Computed values

tetragonal RbMg4P2As (space group P4/mmm), uniaxial strain ∥ [100]: +1.2% by PBEsol -> total energy per atom referenced to zero strain 0.886 meV atom⁻¹, axial stress under uniaxial loading (tensile positive) 0.973 GPa
tetragonal HfV2O4 (space group I4_1/amd) by mBEEF -> net magnetic moment μ 0.00 Bohr magnetons per atom
tetragonal SNF (space group P-42_1c) by r2SCAN+D3(BJ) -> lowest ω_opt(Γ) (< 0 if imaginary) 52.08 cm⁻¹
orthorhombic Sc2S2Te (space group Immm) by r2SCAN -> directional harmonic mean hole mass ⟨1/m_h*⟩⁻¹ 0.293 m_e
trigonal Rh3Hg2Sb (space group P-3m1) by r2SCAN -> D_calc 13.64 g/cm3, mean nearest-neighbor separation 2.746 Å, cell length a 4.558 Å, length of lattice vector c 5.628 Å, average Hg-site bond length (14 nearest neighbors) 2.985 Å
Y2Rh3Si (space group R-3m) by PBEsol -> bulk elastic modulus 159 GPa
fluorite CdF2 by r2SCAN+D3(BJ) (remark: without LO-TO splitting) -> highest phonon wavenumber at q = 0 (without LO–TO splitting) 318 cm⁻¹ [lab value: highest zone-centre phonon = 315 cm⁻¹ (300 K, Raman scattering)]
Mg2HgSeTe2 (space group P1) by HSE06 -> average volume per atom 31.7 A^3/atom
tetragonal KLiO (space group P4/nmm) by TASK (remark: doubtful) -> directional harmonic mean hole mass ⟨1/m_h*⟩⁻¹ 2.418 m_e
monoclinic Li2LaLuTe4 (space group P2/m) by r2SCAN -> D_calc 5.796 g/cm3, mean nearest-neighbor separation 3.062 Å, cell length a 7.527 Å, b lattice parameter 4.418 Å, length of lattice vector c 7.671 Å, conventional unit cell angle β 109.7 degrees
monoclinic Rb2H2S (space group C2/c) by r2SCAN (remark: without LO-TO splitting) -> highest phonon wavenumber at q = 0 (without LO–TO splitting) 4256 cm⁻¹
monoclinic Zn3SeS2 (space group Cc) by r2SCAN -> average ε_∞ 5.753, mean long-wavelength refractive index 2.399
tetragonal SrAgPdSi2 (space group I-4m2) by PBEsol -> N(E) within ~0.2 eV of E_F 0.434 states/eV per atom, Hill shear modulus 47.24 GPa, Hill-averaged Young's modulus 122.1 GPa, C11 159.6 GPa, C12 47.64 GPa, C13 77.79 GPa
FeRh3Al2 (space group P4/mmm), +3% uniaxial strain along [100], other dimensions held by r2SCAN -> lowest ω_opt(Γ) (< 0 if imaginary) 110.5 cm⁻¹
hexagonal Al3BP4 (space group P6_3mc) by r2SCAN -> D_calc 2.475 g/cm3, mean nearest-neighbor separation 2.137 Å, cell length a 7.396 Å, length of lattice vector c 6.107 Å, average nearest-neighbor distance around B (CN = 4) 2.032 Å, average nearest-neighbor distance around Al (CN = 4) 2.362 Å
orthorhombic ordered YSb0.2As0.8 (space group Immm) by SevenNet-l3i5 (machine-learned potential) -> Hill shear modulus 36.74 GPa, Hill-averaged Young's modulus 94.27 GPa, isotropic Poisson ratio (VRH) 0.283, longitudinal sound speed in the polycrystalline material 4.681 km/s, aggregate shear-wave velocity V_S 2.575 km/s, elastic Debye temperature θ_D 288.6 K
monoclinic SrC2 (space group C2/m) by LDA -> average volume per atom 18.3 A^3/atom [lab value: SrC2 (I4/mmm): volume = 19.09 Å³/atom (diffraction)]
orthorhombic ordered Ga0.5Al0.5BSb2 (space group Pmm2), +3% isotropic strain within the (001) plane by LDA -> lowest ω_opt(Γ) (< 0 if imaginary) 67.02 cm⁻¹
tetragonal ordered Mg1.5Zn0.5Au (space group P4/mmm) by BLYP -> N(E) within ~0.2 eV of E_F 0.291 states/eV per atom
Ag2Te2Se (space group C2/m) by optB88-vdW -> formation enthalpy -0.02 eV per atom
orthorhombic Cs2TlCl3 (space group Immm), +1.5% isotropic strain within the (001) plane by SCAN+rVV10 -> average volume per atom 38.6 A^3/atom
orthorhombic ordered AlP0.5As0.25Sb0.25 (space group Amm2), -1.5% isotropic strain within the (001) plane by PBEsol (remark: doubtful: the gap is so narrow that the bands may be crossed or inverted) -> calculated min. direct gap 0.481 eV
tetragonal NbMo2Cu (space group P4/mmm) by PBEsol -> C13 189.3 GPa, C33 263.2 GPa, C44 98.10 GPa, Drude ħω_p (rms average over x, y and z) 6.734 eV, ab-plane unscreened plasma frequency 6.876 eV, bare c-axis plasma frequency ω_p,c 6.439 eV
Cd3HgS2Se2 (space group R3m), +1% biaxial strain in the (10-10) plane by PBEsol -> total energy per atom referenced to zero strain 1.230 meV atom⁻¹, average in-plane stress (tensile positive) 0.743 GPa